Computed values

Q: What does r2SCAN+rVV10 shifted to the HSE06 gap give for potassium cadmium trichloride [#62]?
A: The refractive index for 589 nm light polarised parallel to the a-axis is 1.78, the refractive index at 589 nm for light polarized along b is 1.80 and the refractive index along the c axis at 589 nm is 1.79.
When KCdCl3 (Pnma) is measured, the refractive index is 1.7 (powder, at 589 nm, least principal value, grain immersion in white light) and the refractive index is 1.708 (powder, at 589 nm, middle principal value, grain immersion in white light).

Task: estimate the r2SCAN shifted to the HSE06 gap result for YAuO3 [#11].
Answer: principal refractive index at 589 nm (16° from a) 2.16, refractive index at 589 nm for light polarized along b 2.52 and n at 589 nm along the indicatrix axis 17° from the crystallographic c axis 2.54

Q: What does r2SCAN+rVV10 shifted to the HSE06 gap give for K4Y3UTe8 [#166]?
A: The n_o(589 nm) is 2.43 and the refractive index along the c axis at 589 nm is 2.37.

Q: What does r2SCAN+U+rVV10 shifted to the HSE06 gap give for Mn3GeCl8 [R-3m]?
A: The n_o(589 nm) is 2.01 and the refractive index along the c axis at 589 nm is 1.92.